First-principles data

RuOS (Pmn2₁) / DFT (PBEsol) / mean atomic volume 11.9 Å3/atom
BaPbTi₂O₆ (Pmm2), keeping the BaPbZr₂O₆ lattice / PW91 / calculated minimum direct energy gap 1.847 eV
Ca2Cr2GeO7 (P-421m) / PBE+U / length of lattice vector a 7.828 Å / lattice constant c 5.483 Å
Bi₂Te₃ (R3̄m), (0001)-plane biaxial strain: +2.4%, cell clamped out of plane / PBE+D3(BJ) (remark: without LO-TO splitting) / highest Γ-point phonon frequency 133 cm^-1 [lab value: unstrained Bi2Te3 (R-3m): highest zone-centre phonon = 134 cm⁻¹ (single crystal, 298 K, A1g Raman mode, bulk, Raman spectroscopy)]
Ga₃NPAs (P3m1), biaxially strained by -1.2% in the (112̄0) plane / DFT (PBE) / out-of-plane strain normal to (112̄0) 0.979 %
CuNiSn2 (P-3m1) / vdW-DF / E_f 0.02 eV/atom
naquite (FeSi), +1.6% [001] uniaxial strain / CHGNet 0.3.0 (machine-learned potential) (remark: without LO-TO splitting) / highest Γ-point phonon frequency 246 cm^-1 [lab value: unstrained FeSi (cubic B20, P213): highest zone-centre phonon = 454 cm⁻¹ (single crystal, 4 K, far-infrared reflectivity)]
LiZnPO4 (I-4), +1% uniaxial strain along [001] / PET-OMat-S (machine-learned potential) / E(ε) − E(0) 0.137 meV per atom / tension-positive uniaxial stress 0.379 GPa